Compound & Symmetry & Functional & Remark & Result & observed \\
\hline
Pb2MnHfO6 & R3 & DFT (r2SCAN) & - & largest atom-resolved magnetic moment 2.45 μB; μ0M 0.00 T; ferromagnetic stabilization energy relative to the lowest competing magnetic order -16 meV per magnetic atom & - \\
BaSrCo2O5 & P4/mmm & r2SCAN+U & - & largest atom-resolved magnetic moment 2.79 μB; μ0M 0.00 T; ferromagnetic stabilization energy relative to the lowest competing magnetic order -196 meV per magnetic atom & - \\
NaMnF4 & P2/c & r2SCAN+U+rVV10 & the magnetic order is undecided & largest atom-resolved magnetic moment 3.25 μB; μ0M 0.62 T; ferromagnetic stabilization energy relative to the lowest competing magnetic order 0.0 meV per magnetic atom & NaMnF4 (phase not stated): ordered moment = 3.52 μB (for Mn, 4 K, neutron powder diffraction) \\
MnCo2B & Pnma & DFT (r2SCAN) & - & largest atom-resolved magnetic moment 3.04 μB; μ0M 1.76 T; abs((N_↑ − N_↓)/(N_↑ + N_↓)) at EF 42 % & - \\
V11Ir2Si3 & Pmm2 & DFT (r2SCAN) & - & largest atom-resolved magnetic moment 0.24 μB; μ0M 0.00 T; abs((N_↑ − N_↓)/(N_↑ + N_↓)) at EF 0.0 %; ferromagnetic stabilization energy relative to the lowest competing magnetic order -1 meV per magnetic atom & - \\
MnSnO3(OH) & Pc & r2SCAN+rVV10 & the magnetic order is undecided & largest atom-resolved magnetic moment 3.30 μB; μ0M 0.68 T; ferromagnetic stabilization energy relative to the lowest competing magnetic order -0.2 meV per magnetic atom & - \\
Mn5O8 & R-3 & r2SCAN+U & - & largest atom-resolved magnetic moment 3.36 μB; μ0M 1.60 T; ferromagnetic stabilization energy relative to the lowest competing magnetic order 22 meV per magnetic atom & Mn5O8 (C2/m): ordered moment = 3.8 μB (for Mn, 9 K, neutron powder diffraction) \\
thulium orthoferrite & Pnma & DFT (r2SCAN) & 4f moments left out & largest atom-resolved magnetic moment 3.80 μB; μ0M 0.00 T; ferromagnetic stabilization energy relative to the lowest competing magnetic order -278 meV per magnetic atom & saturation magnetisation = 0.014 T (orthorhombically distorted perovskite) \\
Mg2NiReO6 & R3 & r2SCAN+U+rVV10 & - & largest atom-resolved magnetic moment 1.64 μB; μ0M 0.00 T & - \\
Na3Be3SiAs2 & P-6m2 & DFT (r2SCAN) & - & largest atom-resolved magnetic moment 0.07 μB; μ0M 0.03 T; abs((N_↑ − N_↓)/(N_↑ + N_↓)) at EF 10 %; ferromagnetic stabilization energy relative to the lowest competing magnetic order 6.4 meV per magnetic atom & - \\
Rb7Mn8F23 & Amm2 & PBE0 & - & largest atom-resolved magnetic moment 4.25 μB; μ0M 0.00 T; ferromagnetic stabilization energy relative to the lowest competing magnetic order -29 meV per magnetic atom & - \\
CuCr5S8 & I-4m2 & DFT (r2SCAN) & - & largest atom-resolved magnetic moment 3.03 μB; μ0M 0.71 T; abs((N_↑ − N_↓)/(N_↑ + N_↓)) at EF 100 %; ferromagnetic stabilization energy relative to the lowest competing magnetic order 37 meV per magnetic atom & - \\
Ti3AlO & Pm-3m & DFT (r2SCAN) & - & largest atom-resolved magnetic moment 0.28 μB; μ0M 0.24 T; abs((N_↑ − N_↓)/(N_↑ + N_↓)) at EF 31 %; ferromagnetic stabilization energy relative to the lowest competing magnetic order 2.3 meV per magnetic atom & - \\
Ca2FeNbO6 & R3 & r2SCAN+U & - & largest atom-resolved magnetic moment 3.97 μB; μ0M 0.00 T; ferromagnetic stabilization energy relative to the lowest competing magnetic order -17 meV per magnetic atom & - \\
UOs2Be2 & I4/mmm & DFT (r2SCAN) & - & largest atom-resolved magnetic moment 1.66 μB; μ0M 0.25 T; abs((N_↑ − N_↓)/(N_↑ + N_↓)) at EF 45 %; ferromagnetic stabilization energy relative to the lowest competing magnetic order 17 meV per magnetic atom & - \\
Cu4VCl7 & F-43m & r2SCAN+U & - & largest atom-resolved magnetic moment 2.42 μB; μ0M 0.08 T; abs((N_↑ − N_↓)/(N_↑ + N_↓)) at EF 100 %; ferromagnetic stabilization energy relative to the lowest competing magnetic order 40 meV per magnetic atom & - \\
lithium hexafluoromanganate(IV) & I4_1/amd & DFT (r2SCAN) & the magnetic order is undecided & largest atom-resolved magnetic moment 2.42 μB; μ0M 0.00 T; ferromagnetic stabilization energy relative to the lowest competing magnetic order 0.0 meV per magnetic atom & - \\
GdTiNbN4 & Amm2 & DFT (r2SCAN) & - & largest atom-resolved magnetic moment 6.85 μB; μ0M 0.00 T; abs((N_↑ − N_↓)/(N_↑ + N_↓)) at EF 4 %; ferromagnetic stabilization energy relative to the lowest competing magnetic order 0.0 meV per magnetic atom & - \\
NaBaFe2O6 & R-3m & r2SCAN+U & - & largest atom-resolved magnetic moment 3.85 μB; μ0M 0.38 T; ferromagnetic stabilization energy relative to the lowest competing magnetic order -24 meV per magnetic atom & - \\
Rb2Mn3F6 & R-3m & r2SCAN+U & the magnetic order is undecided & largest atom-resolved magnetic moment 4.59 μB; μ0M 0.00 T; ferromagnetic stabilization energy relative to the lowest competing magnetic order -92 meV per magnetic atom & - \\
Ca2Ru3Rh3B4 & P6/mmm & DFT (r2SCAN) & the magnetic order is undecided & largest atom-resolved magnetic moment 0.34 μB; μ0M 0.09 T; abs((N_↑ − N_↓)/(N_↑ + N_↓)) at EF 50 %; ferromagnetic stabilization energy relative to the lowest competing magnetic order 4 meV per magnetic atom & - \\
Co3(P2O7)2 & P2_1/c & r2SCAN+U & - & largest atom-resolved magnetic moment 3.02 μB; μ0M 0.00 T; ferromagnetic stabilization energy relative to the lowest competing magnetic order -12 meV per magnetic atom & - \\
Rb2OsSbO6 & Fm-3m & DFT (r2SCAN) & - & largest atom-resolved magnetic moment 1.32 μB; μ0M 0.00 T; abs((N_↑ − N_↓)/(N_↑ + N_↓)) at EF 0.0 %; ferromagnetic stabilization energy relative to the lowest competing magnetic order -53.2 meV per magnetic atom & - \\
LiFePt2 & P4/mmm & DFT (r2SCAN) & - & largest atom-resolved magnetic moment 3.44 μB; μ0M 0.00 T; abs((N_↑ − N_↓)/(N_↑ + N_↓)) at EF 0.0 %; ferromagnetic stabilization energy relative to the lowest competing magnetic order -169 meV per magnetic atom & - \\
AgSnF6 & P-1 & r2SCAN+rVV10 & - & largest atom-resolved magnetic moment 0.62 μB; μ0M 0.00 T; ferromagnetic stabilization energy relative to the lowest competing magnetic order -2 meV per magnetic atom & - \\
K3VF6 & R-3m & r2SCAN+U & the magnetic order is undecided & largest atom-resolved magnetic moment 1.54 μB; μ0M 0.13 T; ferromagnetic stabilization energy relative to the lowest competing magnetic order 0.0 meV per magnetic atom & - \\
lanthanum cobalt oxide & C2/c & r2SCAN+U & - & largest atom-resolved magnetic moment 2.90 μB & - \\
ZrCo4Ge2 & P4_2/mnm & DFT (r2SCAN) & - & largest atom-resolved magnetic moment 1.68 μB; μ0M 0.79 T; abs((N_↑ − N_↓)/(N_↑ + N_↓)) at EF 26 %; ferromagnetic stabilization energy relative to the lowest competing magnetic order 32 meV per magnetic atom & - \\
CrAsS4 & P2/m & DFT (PBE) & - & largest atom-resolved magnetic moment 2.02 μB; μ0M 0.17 T; abs((N_↑ − N_↓)/(N_↑ + N_↓)) at EF 21 %; ferromagnetic stabilization energy relative to the lowest competing magnetic order 0.2 meV per magnetic atom & - \\
Li2RuSbO6 & R-3 & DFT (r2SCAN) & - & largest atom-resolved magnetic moment 1.44 μB; μ0M 0.00 T; ferromagnetic stabilization energy relative to the lowest competing magnetic order -133 meV per magnetic atom & - \\
Mn4Pd9O26 & C2/m & r2SCAN+U & - & largest atom-resolved magnetic moment 2.58 μB; μ0M 0.00 T; ferromagnetic stabilization energy relative to the lowest competing magnetic order -8 meV per magnetic atom & - \\
CrMoF6 & R-3 & DFT (r2SCAN) & - & largest atom-resolved magnetic moment 2.34 μB; μ0M 0.00 T; ferromagnetic stabilization energy relative to the lowest competing magnetic order -11 meV per magnetic atom & - \\